{"formula": "Ti4C3N", "sg": "Pm-3m", "xc": "DFT (PBEsol)", "density of states N(E) averaged over approximately EF ± 0.4 eV [states/eV per atom]": 0.246}
{"formula": "InGaTe3", "sg": "C2", "xc": "r2SCAN meta-GGA", "atomic volume [A^3/atom]": 35.0}
{"formula": "CdBi2PbO6", "sg": "R3", "case": "H-for-O substitution (site 1 of 2), 1 in every 24 substituted", "xc": "HISS", "remark": "doubtful: the cells may differ in a second way, such as a distortion that only some of them made, so their differences needn't come from the stated change", "theoretical width of the largest electronic gap close to EF [eV]": 1.319, "theoretical gap between the highest occupied and lowest unoccupied levels [eV]": 1.319}
{"formula": "Si2Ge", "sg": "P43212", "xc": "DFT (PBEsol)", "C44 [GPa]": 56.09, "Hill-averaged Poisson ratio": 0.191, "empirically predicted hardness HV [GPa]": 8.404, "polycrystalline longitudinal sound velocity [km s⁻¹]": 6.176, "polycrystalline shear wave velocity [km s⁻¹]": 3.819, "θD from the mean sound velocity [K]": 472.6}
{"formula": "In3Ga2PSb4", "sg": "Imm2", "case": "(010) surface, slab thickness = 8.8 Å", "xc": "DFT-LDA", "remark": "doubtful: it includes the strain energy of another functional's geometry", "specific surface energy [J/m²]": 0.60}
{"formula": "Ti3Co4Zn", "sg": "C2/m", "xc": "DFT (PBEsol)", "unit-cell edge length a [Å]": 7.108, "unit-cell parameter b [Å]": 4.102, "c-axis length [Å]": 7.127, "mass per unit volume [g/cm3]": 7.537, "⟨dNN⟩ [Å]": 2.468, "mean bond length at the Co site for 8-fold coordination [Å]": 2.518}
{"formula": "TiNbAl2", "sg": "P4/mmm", "case": "Ta-for-Nb substitution, 1 in every 8 substituted", "xc": "DFT (PBEsol)", "substitutional energy [eV]": 0.21}
{"formula": "PtAu2Sn3", "sg": "R-3c", "case": "In substituting for Sn, 1 in 12", "xc": "r2SCAN+SOC", "remark": "doubtful: it includes the strain energy of another functional's geometry", "substitutional energy [eV]": -0.29}
{"formula": "half-Heusler MnPtSn", "xc": "DFT (PBEsol)", "atomic volume [A^3/atom]": 19.1, "lab value": "volume 20.48 Å³/atom (diffraction)"}
{"formula": "Cd3Zn2S2Se3", "sg": "R3m", "xc": "r2SCAN meta-GGA", "formation energy per atom [eV per atom]": -0.80}
{"formula": "monoclinic zinc molybdate", "case": "(110) surface, slab thickness = 7.2 Å", "xc": "PET-OMAD-S (machine-learned potential)", "specific surface energy [J/m²]": 0.63}
{"formula": "Li2SrSnSe4", "sg": "I-42m", "xc": "HISS+SOC", "theoretical minimum direct band gap [eV]": 3.009}